Computed values

Compound & Space group & Case & expt. & Functional & Remark & Result \\
\hline
AsGa$_{3}$PSb & Cm & Bi$_\text{Sb}$ (site 2 of 2), doped with 12.5% bismuth & - & r²SCANh & doubtful: the step to a band edge, which was taken from another method's bands, may not hold here & calculated widest gap near the Fermi level 0.390 eV; calculated gap between filled and empty levels 0.390 eV \\
In2Si2O7 & C2/m & B substituting for Si, 1 in 8 & - & HSE06 & - & calculated widest gap near the Fermi level 2.435 eV; calculated gap between filled and empty levels 2.435 eV; net spin moment of the cell 1 μB; largest spin moment on one atom 0.652 μB \\
Cd$_{5}$PbS$_{2}$Se$_{4}$ & Cm & H$_\text{i}^{0}$, 36-atom supercell & - & HSE06 & - & calculated widest gap near the Fermi level 1.567 eV; calculated gap between filled and empty levels 0.000 eV \\
ordered Sn$_{0.5}$Ge$_{0.5}$O$_{2}$ & Cmmm & - & - & HSE06 & - & calculated widest gap near the Fermi level 2.971 eV; calculated gap between filled and empty levels 2.971 eV \\
Ag$_{2}$BiCs$_{4}$P & Amm2 & - & - & GW (G₀W₀@r²SCAN) & - & calculated widest gap near the Fermi level 1.723 eV; calculated gap between filled and empty levels 1.723 eV \\
InO$_{4}$V-V & - & Cu$_\text{V}$, substitution level 1/4 & - & PBE0 & doubtful & calculated widest gap near the Fermi level 2.210 eV \\
zinc-blende GaP & F$\bar{4}$3m & Se$_\text{Ga}$, substitution level 1/16 & undoped GaP (F-43m): band gap = 2.26 eV (300 K) & DD-r²SCANH & doubtful & calculated widest gap near the Fermi level 0.823 eV \\
pseudowollastonite-type O$_{3}$SiSr & - & Ba$_\text{Sr}$ (site 1 of 2), substitution level 1/6 & - & r2SCAN & - & calculated widest gap near the Fermi level 5.253 eV; calculated gap between filled and empty levels 5.253 eV \\
BaCu2Sb2Se6 & P-1 & - & - & HSE06 & - & calculated widest gap near the Fermi level 1.096 eV; calculated gap between filled and empty levels 1.096 eV \\
CaB2SnO6 & R-3 & - & - & GW (G₀W₀@r²SCAN) & - & calculated widest gap near the Fermi level 6.748 eV; calculated gap between filled and empty levels 6.748 eV \\
Bi$_{2}$Ca$_{2}$CsRb & P4mm & - & - & LDA & - & calculated widest gap near the Fermi level 0.883 eV; calculated gap between filled and empty levels 0.883 eV \\
AgAlS$_{2}$ & P3m1 & Ge$_\text{Al}$, doped with 11.1% germanium & undoped AgAlS2 (I-42d): band gap = 3.13 eV (single crystal, room-temperature gap) & PBEsol & - & calculated widest gap near the Fermi level 0.760 eV; calculated gap between filled and empty levels 0.000 eV \\